| Crystal | Space group | System | Functional | Remark | Result | expt. |
|---|---|---|---|---|---|---|
| Au2Pt3 | P-3m1 | - | GGA-PBEsol | - | formation energy 0.1 eV per atom | - |
| C2HgN2 | I-42d | at 1 GPa | HSE06+D3(BJ) | - | volume 19 Å³ per atom | C2HgN2 (I-42d) at ambient pressure: volume 20.64 Å³/atom (diffraction) |
| Zn4BeSSe4 | R3m | - | HSE06 hybrid DFT | - | bulk modulus 67 GPa | - |
| NiZr3O | Cmcm | - | r2SCAN meta-GGA | - | lowest optical phonon at the zone centre (negative if imaginary) 88.74 cm⁻¹ | - |
| strontium bromide | Fm-3m | at the lattice parameters of BaBr2 | HSE06 hybrid DFT | without LO-TO splitting | highest zone-center phonon 89 cm⁻¹ | - |
| MnVZr2 | R-3m | at the lattice parameters of Zr2VW | HSEsol | - | magnetic moment 0.9 μB per atom | - |
| Mo3S4SeTe | Cm | - | DFT-LDA | - | formation energy -0.9 eV per atom | - |
| Cu2LuLaO4 | P-3m1 | - | r2SCAN meta-GGA | without LO-TO splitting | highest zone-center phonon 728 cm⁻¹ | - |
| L12 Cu3Fe | - | - | HSE12 | not the ground state | density of states within about 0.2 eV of the Fermi level 0.699 states/eV per atom; spin polarisation near the Fermi level -64.58 %; largest spin moment on one atom 3.553 μB | - |
| CuAu-type copper indium sulfide | - | biaxial ε∥ = +1%, (100) plane | MACE-MPA-0 (machine-learned potential) | - | volume 22 Å³ per atom | unstrained CuInS2 (I-42d): volume 21.20 Å³/atom (diffraction) |
| gadolinium aluminate | R-3c | - | r2SCAN meta-GGA | - | formation energy -3.6 eV per atom | GdAlO3 (perovskite, Pnma): formation enthalpy -1785 kJ/mol (298 K) |
| SnPb2MgTe3S | Pm | - | r2SCAN meta-GGA | - | density 6.431 g/cm³; mean distance to the nearest neighbour 2.854 Å; lattice constant a 7.575 Å; lattice constant b 4.400 Å; lattice constant c 7.822 Å; β of the conventional cell 105.6 ° | - |
| ordered Cs0.5K0.5SbS0.5Se1.5 | P1 | - | GGA-PBEsol | - | volume 35 Å³ per atom | - |
| ZrAg4Te3S | Cm | - | GGA-PBEsol | - | transverse speed of sound in a polycrystal 1.662 km/s; elastic Debye temperature 184.8 K | - |
| BiInO4 | Cmmm | - | GGA-PBEsol | doubtful: two programs disagree under PBEsol | lowest optical phonon at the zone centre (negative if imaginary) 53.41 cm⁻¹ | - |
| WZ indium(III) arsenide | - | -1% [11-20] uniaxial strain | HSE06 hybrid DFT | - | volume 28 Å³ per atom | unstrained InAs (F-43m): volume 27.79 Å³/atom (diffraction) |
| ordered Sb1.5P0.5As2Al | R3m | - | mTASK | - | density of states within about 0.2 eV of the Fermi level 0.295 states/eV per atom | - |
| BaZrPb2O6 | P4mm | - | GGA-PBEsol | doubtful: two programs disagree under PBEsol | hole mass (harmonic mean over directions) 1.131 m_e | - |
| Pd2La2O5 | P42/m | shear strain of +1.5% between the [001] and [110] directions | AM05 | - | computed band gap 1.1 eV | - |
| ordered ScP0.25As0.75 | Cmmm | - | r2SCAN meta-GGA | - | lowest optical phonon at the zone centre (negative if imaginary) 119.2 cm⁻¹ | - |
| B5P2AsBi2 | C2 | - | PET-OMat-S (machine-learned potential) | - | volume 15 Å³ per atom | - |
| ordered Hg0.8Zn0.2S | R3m | - | PET-MAD-S 1.6 (machine-learned potential) | - | formation energy -0.4 eV per atom | - |
| Lu2Ba3S6 | I4/mmm | - | PET-OMat-S (machine-learned potential) | - | formation energy -2.1 eV per atom | - |
| InCa2KCl6 | R3 | - | GGA-PBEsol | without LO-TO splitting | highest zone-center phonon 252 cm⁻¹ | - |
| Ni2RhCa2 | Immm | - | r2SCAN meta-GGA | - | computed band gap 0.0 eV | - |
| defect chalcopyrite manganese gallium selenide | - | biaxial ε∥ = -1.2%, (001) plane | r2SCAN meta-GGA | - | volume 25 Å³ per atom | unstrained MnGa2Se4 (I-4): volume 24.76 Å³/atom (diffraction) |
| Nb4SiCN2 | Pmm2 | - | HISS | - | computed band gap 0.0 eV | - |
| VAlBa2O6 | Fm-3m | - | N12 | doubtful | hole mass (harmonic mean over directions) 1.310 m_e | - |
| PbCaBa2Se4 | P2/m | - | GGA-PBEsol | doubtful | electron effective mass 0.44 electron masses | - |
| Ta3P5 | Cmcm | -1.5% biaxial strain in the (010) plane | PET-MAD-S 1.6 (machine-learned potential) | - | lowest optical phonon at the zone centre (negative if imaginary) 33.62 cm⁻¹ | - |
| yttrium niobate | F-43m | - | vdW-DF3-opt1 | - | electron effective mass 0.75 electron masses | - |
| β-beryllia | - | uniaxial strain ∥ [110]: +2%, transverse dimensions constant | HSE06 hybrid DFT | - | computed band gap 9.0 eV | unstrained BeO (P63mc): band gap 10.59 eV (ground-state structure, not zinc-blende) |